Calculated properties

At the MACE-MPA-0 (machine-learned potential) level, HgHfCO [P3m1] shows a compression modulus of 118 GPa.

According to PET-MAD-S 1.6 (machine-learned potential), PtCu$_{3}$Al$_{6}$ [Pm] has a compression modulus of 121 GPa.

According to EAM (force field), L10 PdNi has a compression modulus of 155 GPa.

According to AM05, face-centered cubic Au has a compression modulus of 173 GPa. Measurements on it find a bulk modulus of 167 GPa (fcc, ultrasonic).